[GGA-PBEsol] trigonal WTi2 (space group P-3m1, no. 164), tantalum incorporated on the titanium sublattice, on 1 of 36 sublattice sites: substitution energy E_sub = -0.05 eV
[HSE06 hybrid DFT] orthorhombic MoCuO4 (space group Cmcm, no. 63): net magnetization = 0.17 μB per atom
[GAM] monoclinic Ga2Zn3Ag2 (space group C2/m, no. 12): D(E) averaged from about 0.2 eV below to about 0.2 eV above EF = 0.294 states/eV per atom
[PET-OMAD-S (machine-learned potential)] PdCuIn4 (space group I422), (100) surface, 6.6 Å film: surface energy = 0.81 J m⁻²
[r2SCAN+rVV10] rhombohedral NiGeO3 (space group R-3, no. 148), (0001) face, d_slab = 9.1 Å: net magnetization = 0.40 μB per atom
[rev-vdW-DF2] trigonal IrGe4 (space group P3_121, no. 152), zirconium incorporated on the iridium sublattice, on 1 of 6 sublattice sites: D(E) averaged from about 0.4 eV below to about 0.4 eV above EF = 0.331 states/eV per atom
[BEEF-vdW] tetragonal Be4NaAs3 (space group P4/mmm, no. 123), neutral arsenic-site vacancy (4-fold site), pure-element reservoirs, 64-atom supercell (remark: doubtful: it includes the strain energy of another functional's geometry): formation energy E_f = 2.71 eV
[HSE06+D3] MoSeTe (space group Pnnm), sheet, 2 layers: mean distance to the closest neighbouring atom = 2.570 Å, vertical distance between the top and bottom atoms = 10.65 Å, mean interlayer distance = 6.921 Å
[rVV10] monoclinic Zr2Se3Te (space group Cm, no. 8), ultrathin sheet, 1L: energy of cleavage = 0.39 J m⁻²
[vdW-DF2] rhombohedral In5N2As2Sb (space group R3m, no. 160), (11-20) face, d_slab = 8.0 Å: electron affinity = 4.79 eV
[MS-PBEl] ScRh3Si7 (space group R-3c), As substituting for Si (8-fold site), 1 in 28 (remark: doubtful: it includes the strain energy of another functional's geometry): substitution energy E_sub = 0.81 eV
[HSE06 hybrid DFT] orthorhombic Ni2B (space group Pnma, no. 62), (001) face, d_slab = 9.3 Å: D(E) averaged from about 0.2 eV below to about 0.2 eV above EF = 0.362 states/eV per atom
[HSE12s] monoclinic Ga9Ir2Y3 (space group C2/m, no. 12), neutral oxygen interstitial, 28-atom supercell: D(E) averaged from about 0.4 eV below to about 0.4 eV above EF = 0.211 states/eV per atom
[GGA-PBEsol] monoclinic AlGaCaS4 (space group C2/c, no. 15), cobalt incorporated on the gallium sublattice, on 1 of 6 sublattice sites: total spin moment ms of the cell = 4 Bohr magnetons, largest local magnetic moment (spin contribution) = 2.332 Bohr magnetons
[r2SCAN meta-GGA] tetragonal Cu3AgPt (space group I4mm, no. 107), neutral silver-on-platinum antisite defect, 25-atom supercell: average nearest-neighbor outward relaxation at the defect site = 0.014 Å, maximum atomic displacement in the host lattice = 0.027 Å
[SevenNet-0 (machine-learned potential)] Nb2RhCo2 (space group P4/mbm): incompressibility = 213 GPa
[GGA-PBEsol] tetragonal Sc10Ge4N3 (space group I4/mmm, no. 139), neutral nitrogen-site vacancy (site 2 of 2), 34-atom supercell: D(E) averaged from about 0.4 eV below to about 0.4 eV above EF = 0.679 states/eV per atom
[TM] orthorhombic AgCoRuNb (space group Pmmm, no. 47), gold incorporated on the cobalt sublattice, on 1 of 8 sublattice sites (remark: doubtful: it includes the strain energy of another functional's geometry): substitution energy E_sub = -0.05 eV
[vdW-DF2] rhombohedral La3P2 (space group R-3m, no. 166), neutral lanthanum-site vacancy (3-fold site), 35-atom supercell: D(E) averaged from about 0.4 eV below to about 0.4 eV above EF = 0.942 states/eV per atom
[GGA-PBEsol] rhombohedral Hf2MgC (space group R-3m, no. 166), (11-20) face, d_slab = 8.1 Å: D(E) averaged from about 0.2 eV below to about 0.2 eV above EF = 0.800 states/eV per atom
[r2SCAN meta-GGA] Na4NpO5 (space group I4/m): formation energy from the elements = -2.44 eV atom⁻¹ [measured: formation enthalpy = -2300 kJ/mol, or -2.4 eV/atom (298.15 K, solution calorimetry)]
[HSE03] cubic ZnNiAs (space group F-43m, no. 216): D(E) averaged from about 0.4 eV below to about 0.4 eV above EF = 0.353 states/eV per atom
[GGA-PBEsol] InAl2As2Sb (space group I-4m2), Ge substituting for As, 1 in 10 (remark: doubtful): substitution energy E_sub = 1.27 eV
[HSE06 hybrid DFT] tetragonal Al2Ti (space group I4_1/amd, no. 141), molybdenum incorporated on the aluminum sublattice (next to 8 Al and 4 Ti), on 1 of 16 sublattice sites (remark: doubtful: it includes the strain energy of another functional's geometry): substitution energy E_sub = 0.65 eV